[r2SCAN+rVV10] TaAl2 [Pnma]: density of states within about 0.4 eV of the Fermi level = 0.367 states/eV per atom
[r2SCAN+D3(BJ)] In4Ga2PAs5 [P1], Vac_{In}× defect (site 1 of 4), pure-element reservoirs, 36-atom supercell: formation energy = 3.66 eV
[r2SCAN] W2B3 [Imm2], (100) face, 6.1 Å thick film: mean distance to the nearest neighbour = 1.906 Å, distance between the film's outermost nuclei = 4.666 Å, shortest distance between two atoms = 1.666 Å
[HSE06] Mg4Ag3 [R-3], neutral Mg vacancy (next to 6 Ag and 8 Mg), 28-atom cell: density of states within about 0.4 eV of the Fermi level = 0.282 states/eV per atom
[PBEsol] La6RhP2S3 [C2/m], neutral P vacancy, 36-atom cell: density of states within about 0.4 eV of the Fermi level = 0.569 states/eV per atom
[LDA] Mo3Cr4 [I4/mmm], (110) face, 4.2 Å thick film: density of states within about 0.2 eV of the Fermi level = 1.246 states/eV per atom
[HSE06] Mn6CoNiP8 [Cm]: density of states within about 0.4 eV of the Fermi level = 0.236 states/eV per atom
[HSE06] MgAgSn [F-43m], neutral Sn-on-Ag antisite, 24-atom cell: density of states within about 0.4 eV of the Fermi level = 0.264 states/eV per atom
[rVV10] 1T-SiTe2 [P-3m1], Au_{Si} defect, Au doping level: 11.1%: density of states within about 0.4 eV of the Fermi level = 0.486 states/eV per atom
[r2SCAN] ScTi2N3 [Immm]: volume = 10.1 Å³/atom
[r2SCAN] Ba3Hf2ZrP6 [C2/m]: volume = 24.7 Å³/atom
[r2SCAN] Sc2C [P-3m1], N_{C} defect, on 1 of 9 sublattice sites: substitution energy = -2.47 eV
[HSE06] orthorhombic perovskite SrSnO3 [Pnma], In_{Sr} defect, on 1 of 8 sublattice sites: calculated widest gap near the Fermi level = 2.917 eV, calculated gap between filled and empty levels = 0.000 eV [measured: undoped SrSnO3 (Pnma): band gap 3.88 eV (powder, optical absorption edge)]
[PET-OMAD-S (machine-learned potential)] Pd3AuSb8 [R-3], (0001) face, 11.3 Å thick film: surface energy = 0.99 J/m2
[HSE06] Nb2Ru [I4/mmm], (001) surface, 9.6 Å film (remark: doubtful: it includes the strain energy of another functional's geometry): surface energy = 3.60 J/m2
[PET-OMat-S (machine-learned potential)] CrTiSiN [R3m], (11-20) face, 8.7 Å thick film: surface energy = 1.64 J/m2
[MS0] HgZn4S3Se2 [Imm2] (remark: doubtful: it includes the strain energy of another functional's geometry): formation energy = -0.62 eV/atom
[PBEsol] BaIn2Sb [P4mm], Sb_{In}× defect, pure-element reservoirs, 32-atom supercell: formation energy = 0.47 eV
[PBEsol+SOC] CmO2 [Fm-3m], (311) face, 9.7 Å thick film: magnetic moment = 1.86 μB/atom
[r2SCAN] IrCo6Ni5 [Cmmm], Pd_{Co} defect (next to 4 Co, 2 Ir and 6 Ni), on 1 of 18 sublattice sites: lattice constant a = 3.589 Å, lattice constant b = 10.33 Å, lattice constant c = 7.238 Å, mean distance from the doped site to its 12 nearest neighbours = 2.573 Å, change in volume per atom = 1.211 %
[BEEF-vdW] Ti4GeN2 [Cmcm], Pb_{Ti} defect (14-fold site), on 1 of 24 sublattice sites (remark: doubtful: it includes the strain energy of another functional's geometry): substitution energy = 4.94 eV
[PBEsol] InAuZrTe3, thin film exposing the (010) face, ≈8-Å-thick layer with the outermost In substituted by Ag, indices in the ordered crystal's lattice basis: work function = 4.28 eV
[v2-sregTM] TiPtAu [I4mm]: density of states within about 0.4 eV of the Fermi level = 0.458 states/eV per atom
[vdW-DF2] Ti5Sn3 [P6_3/mcm], Al_{Sn} defect, on 1 of 12 sublattice sites: density of states within about 0.4 eV of the Fermi level = 0.957 states/eV per atom